Simulation summary

CuAuLi (space group #74), substitutional Al impurity at the Li site (Al_{Li}), 25% Al doping | DFT-PBE | lattice constant a 4.852 Å | lattice constant b 5.505 Å | lattice constant c 7.267 Å | mean distance from the doped site to its 16 nearest neighbours 3.083 Å | change in volume per atom -1.359 %
Ti₂TaBa₃O₉ (space group #164) | DFT-PBE | lattice constant a 5.739 Å | lattice constant c 7.036 Å
K₂Te (space group #71), at a (110) biaxial strain of +1% | DFT-PBE | lattice constant a 5.759 Å | lattice constant b 5.885 Å | lattice constant c 8.322 Å
NiPdGeSi (space group #31), substitutional Al impurity at the Si site (Al_{Si}), substituted fraction x = 1/8 | DFT-PBE | lattice constant a 3.455 Å | lattice constant b 5.557 Å | lattice constant c 6.047 Å | mean distance from the doped site to its 8 nearest neighbours 2.596 Å | change in volume per atom 0.311 %
GeSiS₄ (space group #82), substitutional Ga impurity at the Si site (Ga_{Si}), substituted fraction x = 1/5 | DFT-PBE | lattice constant a 5.682 Å | lattice constant c 9.078 Å | mean distance from the doped site to its 4 nearest neighbours 2.315 Å | change in volume per atom 0.336 %
Ta2GeSe (space group Imm2) | DFT-PBE | lattice constant a 3.434 Å | lattice constant b 3.549 Å | lattice constant c 11.64 Å | density 12.02 g/cm³ | mean distance to the nearest neighbour 2.626 Å | mean distance from Ta to its 6 nearest neighbours 2.639 Å
TiHfSi₂ (space group #11), substitutional Sc impurity at the Hf site (Sc_{Hf}), with 25% scandium and -0.8% equibiaxial strain parallel to (001) in the ordered crystal's frame | DFT-PBEsol | lattice constant a 5.057 Å | lattice constant b 3.655 Å | lattice constant c 6.757 Å | mean distance from the doped site to its 7 nearest neighbours 2.687 Å | change in volume per atom 0.539 %
alpha-GeSe | rev-vdW-DF2 | lattice constant a 10.97 Å | lattice constant b 3.884 Å | lattice constant c 4.390 Å | density 5.382 g/cm³ | mean distance to the nearest neighbour 2.589 Å | mean spacing of the layers 5.487 Å [observed: a = 10.818, b = 3.833, c = 4.388 Å (powder XRD, on the paper's own axes), density 5.529 g/cm³ (orthorhombic)]
TiHfPb₂O₆ (space group #25), substitutional Nb impurity at the Ti site (Nb_{Ti}), substituted fraction x = 1/4 | DFT-PBEsol | lattice constant a 4.032 Å | lattice constant b 7.999 Å | lattice constant c 4.191 Å | mean distance from the doped site to its 5 nearest neighbours 1.974 Å | change in volume per atom 0.813 %
AlP (space group Imm2), under -1% of biaxial strain in the (110) plane | DFT-PBEsol | lattice constant a 3.830 Å | lattice constant b 3.902 Å | lattice constant c 5.416 Å
Zn₄Si₃GeN₈ (space group #1) | DFT-r2SCAN | lattice constant a 5.066 Å | lattice constant b 5.289 Å | lattice constant c 6.302 Å
NbAs (space group #109), substitutional Zr impurity at the Nb site (Zr_{Nb}), 10% Zr doping | DFT-PBE | lattice constant a 3.488 Å | lattice constant c 11.82 Å | mean distance from the doped site to its 6 nearest neighbours 2.687 Å | change in volume per atom 1.439 %
Cu₂O (space group #224), substitutional Cl impurity at the O site (Cl_{O}), substituted fraction x = 1/8 | DFT-PBE | lattice constant a 4.430 Å | change in volume per atom 7.445 %
anti-CdI2-type Ti₂O, substitutional W impurity at the Ti site (W_{Ti}), 12.5% W doping | DFT-PBE | lattice constant a 2.970 Å | lattice constant c 4.843 Å | mean distance from the doped site to its 3 nearest neighbours 2.236 Å | change in volume per atom 0.071 %
Al₃InN₄ (space group #156), substitutional Si impurity at the Al site (Si_{Al}) (site 1 of 3), 8.33% Si doping | DFT-PBE | lattice constant a 3.213 Å | lattice constant c 10.66 Å | mean distance from the doped site to its 4 nearest neighbours 1.817 Å | change in volume per atom 0.105 %
Ge₃C (space group #187) | DFT-PBEsol | lattice constant a 3.599 Å | lattice constant c 12.38 Å | density 5.495 g/cm³ | mean distance to the nearest neighbour 2.115 Å | shortest distance between two atoms 1.587 Å